Simulation summary

1. CaFeGe2 (Cmcm): DFT-LDA net moment 0.0 μB per atom
2. BaGe2 (P6/mmm): r²SCAN+SOC volume 28 Å³ per atom [experiment: BaGe2 (I41/amd): volume 27.76 Å³/atom (diffraction)]
3. AlC2Nb2Ti (P63/mmc, No. 194), on the lattice of TiMo2AlC2: DFT (PBEsol) density of states within about 0.4 eV of the Fermi level 0.261 states/eV per atom, shear modulus (Hill average) 170.2 GPa, Young's modulus (Hill average) 424.2 GPa, elastic constant C11 498.6 GPa, elastic constant C12 169.5 GPa, elastic constant C13 180.5 GPa
4. AlBNP (C2/m, No. 12), at 10 GPa: vdW-DF2 theoretical smallest direct gap 1.895 eV
5. Hf2FeCoNi2GaAl (Pmm2), on the lattice of Ti2FeCoNi2GaAl: r2SCAN meta-GGA theoretical band gap 0.0 eV
6. Mn2FeCoNi2 (P3m1), +3% shear strain between [11-20] and [1-100]: DFT (PBEsol) net moment 1.9 μB per atom
7. LaPb2 (Cmmm, No. 65): HSE06 hybrid DFT density of states within about 0.2 eV of the Fermi level 0.413 states/eV per atom
8. CdHg2S2Se (R3m): r2SCAN meta-GGA bulk modulus 56 GPa